TaTe4 (P4/mcc): calculated and measured properties

Band gap. Calculations give 0.00 eV with LAK, 0.00 eV with r²SCAN, 0.00 eV with GGA-PBEsol, 0.00 eV with LDA (VWN), 0.00 eV with WC, 0.00 eV with AM05, 0.00 eV with HSE, 0.00 eV with MS2, 0.00 eV with PBE0, 0.00 eV with vdW-DF-C09, 0.00 eV with rev-vdW-DF2, 0.00 eV with RPBE, 0.00 eV with LDA and 0.00 eV with GGA-PBE. Experiment gives 0 eV (metallic, no gap).

Lattice constant c. Calculations give 6.919 Å with r²SCAN, 6.925 Å with GGA-PBE and 6.776 Å with GGA-PBEsol. Measurements give 6.811 Å (X-ray diffraction) and 6.81 Å (powder X-ray diffraction).

Lattice constant a. Calculations give 6.636 Å with GGA-PBE, 6.489 Å with GGA-PBEsol and 6.618 Å with r²SCAN. In the lab it is 6.51 Å (powder X-ray diffraction).